Within DFT-PBEsol, rhombohedral lead(II) zirconate (No. 161) is found to have a polycrystalline shear modulus in the Voigt-Reuss-Hill approximation of 54.20 GPa, a Young's modulus (Voigt–Reuss–Hill average) of 140.1 GPa, an elastic constant C13 of 61.33 GPa, an elastic constant C44 of 48.87 GPa, a polycrystalline transverse sound velocity of 2.588 km s⁻¹ and an elastic Debye temperature θD of 354.9 K. Within SevenNet-0 (machine-learned potential), Cu2LiS4Ta (No. 111) is found to have a polycrystalline shear modulus in the Voigt-Reuss-Hill approximation of 11.91 GPa, a Young's modulus (Voigt–Reuss–Hill average) of 30.55 GPa, an elastic constant C11 of 60.66 GPa, an elastic constant C12 of 16.64 GPa, an elastic constant C13 of 8.10 GPa and an elastic constant C33 of 34.46 GPa. Pd2Cu2Ag3 (Cm) was studied in EAM (force field), where its polycrystalline shear modulus in the Voigt-Reuss-Hill approximation equals 36.98 GPa, its Young's modulus (Voigt–Reuss–Hill average) equals 101.8 GPa, its ω_max(Γ) of the simulation cell equals 192.0 1/cm, its Pd2Ag5–Pd2Cu5 mixing energy (C2/m endmembers as reference) equals 22.56 meV atom⁻¹, its Poisson's ratio from the Hill-averaged bulk and shear moduli equals 0.376 and its longitudinal sound speed in the polycrystalline material equals 4.218 km s⁻¹. Within PET-OMat-S (machine-learned potential), CrMn8Ti6V (No. 139) is found to have a polycrystalline shear modulus in the Voigt-Reuss-Hill approximation of 69.10 GPa, a Young's modulus (Voigt–Reuss–Hill average) of 181.0 GPa, an ω_max(Γ) of the simulation cell of 322.3 1/cm, a Ti3VMn4–Ti3CrMn4 mixing energy (P4/mmm endmembers as reference) of -2.769 meV atom⁻¹, a Poisson's ratio from the Hill-averaged bulk and shear moduli of 0.309 and a longitudinal sound speed in the polycrystalline material of 6.106 km s⁻¹. Ag2BiF8Sb (No. 139) was studied in DFT-r2SCAN, where its polycrystalline shear modulus in the Voigt-Reuss-Hill approximation equals 26.86 GPa, its Young's modulus (Voigt–Reuss–Hill average) equals 72.85 GPa, its Poisson's ratio from the Hill-averaged bulk and shear moduli equals 0.356, its longitudinal sound speed in the polycrystalline material equals 4.297 km s⁻¹, its polycrystalline transverse sound velocity equals 2.030 km s⁻¹ and its elastic Debye temperature θD equals 276.8 K. AlAs2B3NP (No. 38) was studied in DFT-PBEsol, where its polycrystalline shear modulus in the Voigt-Reuss-Hill approximation equals 107.0 GPa, its Young's modulus (Voigt–Reuss–Hill average) equals 257.9 GPa, its ω_max(Γ) of the simulation cell equals 757.0 1/cm, its B3AlNP3–B3AlNAs3 mixing energy (Amm2 endmembers as reference) equals 33.20 meV atom⁻¹, its Poisson's ratio from the Hill-averaged bulk and shear moduli equals 0.206 and its longitudinal sound speed in the polycrystalline material equals 8.301 km s⁻¹. Within PET-MAD-S 1.6+D3(BJ) (machine-learned potential), chalcopyrite silver selenogallate is found to have a polycrystalline shear modulus in the Voigt-Reuss-Hill approximation of 16.03 GPa, a Young's modulus (Voigt–Reuss–Hill average) of 43.89 GPa, an elastic constant C11 of 74.56 GPa, an elastic constant C12 of 51.07 GPa, an elastic constant C13 of 48.11 GPa and an elastic constant C33 of 61.50 GPa. Experimentally, AgGaSe2 (I-42d) has a C11 of 80.1 GPa (inelastic neutron scattering), a C12 of 51.6 GPa (inelastic neutron scattering), a C13 of 52.6 GPa (inelastic neutron scattering) and a C33 of 70.7 GPa (inelastic neutron scattering). Within MACE-MPA-0 (machine-learned potential), H8NpY3 (No. 221) (remark: not the ground state) is found to have a polycrystalline shear modulus in the Voigt-Reuss-Hill approximation of 51.97 GPa, a Young's modulus (Voigt–Reuss–Hill average) of 129.9 GPa, an ω_max(Γ) of the simulation cell of 1108 1/cm, a NpH2–YH2 mixing energy (Fm-3m endmembers as reference) of 10.41 meV atom⁻¹, a Poisson's ratio from the Hill-averaged bulk and shear moduli of 0.250 and a longitudinal sound speed in the polycrystalline material of 5.138 km s⁻¹. Within EAM (force field), Co5Cu (Pmn21) is found to have a polycrystalline shear modulus in the Voigt-Reuss-Hill approximation of 65.37 GPa, a Young's modulus (Voigt–Reuss–Hill average) of 174.7 GPa and a Poisson's ratio from the Hill-averaged bulk and shear moduli of 0.336. Br2CdCl2Rb2 (No. 139) was studied in DFT-PBEsol, where its polycrystalline shear modulus in the Voigt-Reuss-Hill approximation equals 7.74 GPa, its Young's modulus (Voigt–Reuss–Hill average) equals 20.53 GPa, its elastic constant C11 equals 39.87 GPa, its elastic constant C12 equals 9.32 GPa and its elastic constant C13 equals 11.20 GPa. Within DFT-r2SCAN, Hf2KLaO6 (No. 12) is found to have a polycrystalline shear modulus in the Voigt-Reuss-Hill approximation of 36.52 GPa, a Young's modulus (Voigt–Reuss–Hill average) of 96.71 GPa, a Poisson's ratio from the Hill-averaged bulk and shear moduli of 0.324, a longitudinal sound speed in the polycrystalline material of 5.006 km s⁻¹, a polycrystalline transverse sound velocity of 2.553 km s⁻¹ and an elastic Debye temperature θD of 320.9 K. Within MACE-MPA-0 (machine-learned potential), Fe12Ir2AlSn (P2/m) is found to have a polycrystalline shear modulus in the Voigt-Reuss-Hill approximation of 64.03 GPa, a Young's modulus (Voigt–Reuss–Hill average) of 171.3 GPa, an ω_max(Γ) of the simulation cell of 347.1 1/cm, a Fe6IrAl–Fe6IrSn mixing energy (R-3m endmembers as reference) of 3.821 meV atom⁻¹, a Poisson's ratio from the Hill-averaged bulk and shear moduli of 0.338 and a longitudinal sound speed in the polycrystalline material of 5.203 km s⁻¹. PtTaZn2 (No. 99) was studied in PET-OMat-S (machine-learned potential), where its polycrystalline shear modulus in the Voigt-Reuss-Hill approximation equals 65.58 GPa, its Young's modulus (Voigt–Reuss–Hill average) equals 170.2 GPa, its elastic constant C11 equals 226.1 GPa, its elastic constant C12 equals 101.8 GPa, its elastic constant C13 equals 109.9 GPa and its elastic constant C33 equals 173.9 GPa. Within MACE-MPA-0 (machine-learned potential), Be3Cr4Ru8Sn (No. 221) is found to have a polycrystalline shear modulus in the Voigt-Reuss-Hill approximation of 88.87 GPa, a Young's modulus (Voigt–Reuss–Hill average) of 232.8 GPa, an ω_max(Γ) of the simulation cell of 373.6 1/cm, a CrRu2Sn–CrRu2Be mixing energy (Fm-3m endmembers as reference) of 43.74 meV atom⁻¹, a Poisson's ratio from the Hill-averaged bulk and shear moduli of 0.310 and a longitudinal sound speed in the polycrystalline material of 5.819 km s⁻¹. Within PET-OMat-S (machine-learned potential), AlMgY4Zn2 (No. 166) is found to have a polycrystalline shear modulus in the Voigt-Reuss-Hill approximation of 29.04 GPa, a Young's modulus (Voigt–Reuss–Hill average) of 73.29 GPa, an elastic constant C11 of 102.1 GPa, an elastic constant C12 of 32.18 GPa, an elastic constant C13 of 20.34 GPa and an elastic constant C33 of 112.2 GPa. Within PET-MAD-S 1.6 (machine-learned potential), AlInPt4Y2 (No. 164) is found to have a polycrystalline shear modulus in the Voigt-Reuss-Hill approximation of 46.25 GPa, a Young's modulus (Voigt–Reuss–Hill average) of 123.2 GPa, an elastic constant C11 of 201.2 GPa, an elastic constant C12 of 113.6 GPa, an elastic constant C13 of 89.33 GPa and an elastic constant C33 of 143.4 GPa.